Relaxed structures from a DFT study of γ-InSe (R3m) with Sn on 6.25% of the In sites (1.1×10²¹ cm⁻³); bulk layered crystal, periodic array of neutral dopants, site beside 3 Se and 1 In (in its layer's upper half, along z), at the undoped r2SCAN+rVV10 lattice

They can include metastable forms, forms that only their symmetry keeps from distorting, and reference structures, such as a clean host or a free molecule. Many lattices were held, and may come from another functional.

A doped cell (15 In, 16 Se and 1 Sn atoms), relaxed in r2SCAN+rVV10 on the undoped crystal's lattice:
32
Lattice="-8.0384 0 0 -4.0192 -6.9614 0 0 -4.641 16.8348" pbc="T T T"
In -8.033 -6.962 2.767
In -4.015 -6.964 2.763
In -6.026 -3.485 2.767
In -2.01 -3.481 2.763
Se -8.038 -4.641 4.031
Se -4.015 -4.644 4.036
Se -6.025 -1.162 4.034
Se -2.005 -1.162 4.036
Se -1.897 -3.546 7.037
Se -8.013 -6.984 7.119
Se -3.998 -6.974 7.138
Se -5.996 -3.492 7.119
In -3.903 -2.387 8.346
In -10.012 -5.814 8.382
In -6.017 -5.808 8.375
In -8.009 -2.345 8.382
In -4.095 -9.276 11.172
In -6.028 -5.802 11.156
In -2.052 -5.738 11.172
Sn -8.242 -9.164 11.288
Se -6.159 -10.367 12.448
Se -4.026 -6.958 12.446
Se -8.056 -6.77 12.54
Se -6.203 -3.561 12.54
Se -8.044 -9.279 15.547
Se -4.027 -9.281 15.542
Se -6.024 -5.804 15.547
Se -2.015 -5.795 15.542
In -6.03 -8.121 16.819
In -2.017 -8.117 16.811
In -8.037 -4.642 16.81
In -4.021 -4.64 16.819

A doped cell (In15SnSe16), relaxed in r2SCAN+rVV10 on the undoped crystal's lattice:
{"group": "R3m", "cell": {"a": 8.038, "c": 50.504}, "sites": [["In", "3a", 0, 0, 0.0548], ["In", "3a", 0, 0, 0.4991], ["In", "3a", 0, 0, 0.9996], ["In", "9b", 0.0006, 0.5003, 0.9997], ["In", "9b", 0.0018, 0.5009, 0.4993], ["In", "9b", 0.1668, 0.3337, 0.3882], ["In", "9b", 0.1669, 0.3339, 0.8879], ["Se", "3a", 0, 0, 0.1414], ["Se", "3a", 0, 0, 0.2466], ["Se", "3a", 0, 0, 0.6413], ["Se", "3a", 0, 0, 0.7467], ["Se", "9b", 0, 0.5, 0.7466], ["Se", "9b", 0.1669, 0.3337, 0.9745], ["Se", "9b", 0.1683, 0.3366, 0.4739], ["Se", "9b", 0.1741, 0.3481, 0.5814], ["Sn", "3a", 0, 0, 0.5582]]}
